formula; symmetry; system; measured; method; remark; result
rhombohedral BiAlO3; R3c, no. 161; phosphorus dopant on an aluminum site, 1 in 8; -; HSE06; -; "calculated widest gap near the Fermi level 2.795 eV; calculated gap between filled and empty levels 2.795 eV"
Al8As7Sb; Cm, no. 8; -; -; HSE06; -; "calculated widest gap near the Fermi level 1.716 eV; calculated gap between filled and empty levels 1.716 eV"
Zn2SnSi2O8; C2/m, no. 12; neutral silicon vacancy, 26-atom cell; -; PBEsol+D3(BJ); -; "calculated widest gap near the Fermi level 2.063 eV; calculated gap between filled and empty levels 0.000 eV"
CdSiP2; I-42d; -; band gap 2.2 eV (chalcopyrite, 0 K); HSEsol; -; "calculated widest gap near the Fermi level 1.895 eV; calculated gap between filled and empty levels 1.895 eV"
KTcCl3; Cc; -; -; HSE06; -; "calculated widest gap near the Fermi level 3.499 eV; calculated gap between filled and empty levels 3.499 eV"
CsCaSbCl6; P312; Pb substituting for Sb, 25% Pb; -; DD-PBE0; -; "calculated widest gap near the Fermi level 3.707 eV; calculated gap between filled and empty levels 2.281 eV; net spin moment of the cell 1 μB; largest spin moment on one atom 0.238 μB"
BaN3Cl; P21/m, no. 11; phosphorus dopant on a nitrogen site (3-fold site), 1 in 18; -; DD-PBE0; -; "calculated widest gap near the Fermi level 4.950 eV; calculated gap between filled and empty levels 4.950 eV"
Y3Sc2Al3O12; Ia-3d; neutral Y-on-Sc antisite, 80-atom cell; undoped Y3Sc2Al3O12 (garnet, Ia-3d): band gap 6.0 eV (298 K); HSE06; -; "calculated widest gap near the Fermi level 6.051 eV; calculated gap between filled and empty levels 6.051 eV"
2H-tungsten ditelluride; -; chromium dopant on a tungsten site, 1 in 8; WTe2 (Pmn21): band gap 0.07 eV (nanostructure, 1 layer, micro-focus laser ARPES at 30-40 K); r2SCAN; -; "calculated widest gap near the Fermi level 0.691 eV; calculated gap between filled and empty levels 0.691 eV"
TlGaF6; R-3, no. 148; zinc dopant on a gallium site, 1 in 4; -; HSE06; doubtful: the run may have ended in a false, metastable or unconverged electronic or spin state; "calculated widest gap near the Fermi level 3.800 eV; calculated gap between filled and empty levels 0.000 eV; largest spin moment on one atom 0.215 μB"
magnesium orthovanadate; Cmce, no. 64; chromium dopant on a magnesium site (site 1 of 2), 1 in 6; undoped Mg3V2O8 (Cmce): optical gap 3.85 eV (fundamental absorption boundary, optical absorption); HSE06; -; "calculated widest gap near the Fermi level 2.583 eV; calculated gap between filled and empty levels 0.108 eV; net spin moment of the cell 4 μB"
Cd3Hg4ZnTe8; Pm, no. 6; neutral tellurium vacancy (site 6 of 8), 32-atom cell; -; HSE06; -; "calculated widest gap near the Fermi level 0.938 eV; calculated gap between filled and empty levels 0.938 eV"
RbTlIn2Cl4; P2/m, no. 10; sodium dopant on a rubidium site, 1 in 4; -; HSE06; -; "calculated widest gap near the Fermi level 2.954 eV; calculated gap between filled and empty levels 2.954 eV"
Cs2BiCl5; I4mm, no. 107; -; -; DD-r2SCANH; -; "calculated widest gap near the Fermi level 6.038 eV; calculated gap between filled and empty levels 6.038 eV"
BaHfN2; P4/nmm, no. 129; indium dopant on a hafnium site, 1 in 8; undoped BaHfN2 (P4/nmm): band gap 2.17 eV (polycrystal, optical absorption edge); r2SCAN; doubtful: the moment doesn't fit the electron count, so bands are partly filled on this k-mesh; "calculated widest gap near the Fermi level 1.831 eV; calculated gap between filled and empty levels 0.000 eV"
Cd2Zn2S3Se; Amm2; Hg substituting for Zn, 1 in 8; -; HSE12; -; "calculated widest gap near the Fermi level 2.240 eV; calculated gap between filled and empty levels 2.240 eV"